Simulation summary

HSE run on MgCa2BaSi2O8 (No. 147) finished: theoretical bandgap = 6.9 eV
r2SCAN+rVV10 run on In2K2Sb3 (No. 14) finished: elongation ratio of the Wulff shape = 1.07, Wulff shape flatness = 1.431, Wulff area ratio A_{hkl}/A_total for the dominant form = 28 %, area-weighted mean surface energy from the Wulff construction = 0.43 J m-2, nanoparticle formation energy (size 5 nm) = -0.362 eV per atom, Wulff shape sphericity Ψ = 0.90
r²SCAN run on Ba4H6O (No. 137) finished: volume per atom = 23 Å³ per atom
r²SCAN run on Ti2MoIn (Fm-3m), (331) surface finished: vacuum work function = 4.2 eV
r2SCAN+U run on åkermanite-type CoSr2Si2O7 finished: volume per atom = 14 Å³ per atom
HSE06+D3 run on ZrSe15O32 (No. 8) finished: theoretical band gap in the presence of spin-orbit coupling = 4.77 eV, crystal density = 4.33 g/cm^3, energy above the convex hull of competing phases = 47 meV atom⁻¹
GGA-PBEsol run on Ga5Pd2Sc5(012) (No. 71) finished: vacuum work function = 3.9 eV
a learned potential, on slabs that it relaxed and DFT didn't run on InK3Sb2 (No. 72) finished: area-weighted surface energy of the Wulff shape (MLIP-relaxed slabs, no DFT relaxation) = 0.30 J m-2, area fraction of the dominant facet family in the Wulff shape (MLIP-relaxed slabs, no DFT relaxation) = 49 %, equilibrium crystal shape (ECS) flatness (slabs relaxed by ML potential, not DFT) = 1.413, elongation of the equilibrium crystal shape from slabs relaxed with a machine-learned potential rather than DFT = 1.04, sphericity Ψ of the Wulff construction from slabs optimized with a machine-learned interatomic potential and not with DFT = 0.91
r2SCAN+rVV10 run on Al2AsP (P-4m2) finished: ΔEf = -0.7 eV per atom
HSE run on LiNb2O5 (Cmcm) finished: theoretical bandgap = 0.0 eV
r2SCAN+rVV10 run on Cd5Te4Se(11-20) (No. 156) finished: E_vac − E_VBM = 5.6 eV
r²SCAN run on Pt6TiSm (No. 123) finished: crystal density = 17.33 g/cm^3, energy above the convex hull of competing phases = 4 meV atom⁻¹, DOS at the Fermi level = 0.42 per eV per atom
r2SCANh run on Mo8Ga15BO48 (No. 42) finished: theoretical bandgap = 1.9 eV
r²SCAN run on Ca2Pt6B (Fm-3m) finished: ΔEf = -0.8 eV per atom
r²SCAN run on Pd5YTe (No. 123) finished: theoretical bandgap = 0.0 eV
r²SCAN run on SnCoZr(11-21) (No. 189) finished: r²SCAN adsorption energy of F = -2.105 eV
r²SCAN run on GdTlNa2Cl6 (No. 148) (remark: the magnetic order is undecided) finished: maximum local moment m_max = 6.95 μ_B, μ0M = 0.27 T, E(lowest non-FM order) − E(FM) = 0.0 meV per magnetic atom
r²SCAN run on 2H-YCuO2 (P63/mmc) finished: crystal density = 5.00 g/cm^3, energy above the convex hull of competing phases = 20 meV atom⁻¹, cohesion energy = 6.02 eV per atom
r²SCAN run on Ga2Pd8Te (No. 123) finished: magnetization M = 0.0 μB/atom
r2SCANh run on Zn7Hg8MgO16 (No. 12) finished: magnetization M = 0.0 μB/atom
RPBE run on Pd6S (P-31c) (remark: +0.63 eV on another face) finished: RPBE-calculated adsorption energy E_ads for OH = 0.87 eV
HSE run on Al2CS (No. 122) finished: ΔEf = -0.7 eV per atom
HSE run on MnBa2O3 (No. 15) finished: volume per atom = 18 Å³ per atom; vs measured: MnBa2O3 (Cc): volume 17.88 Å³/atom (diffraction)
r2SCAN+U run on InNi8B15O32 (No. 1) finished: incompressibility = 193 GPa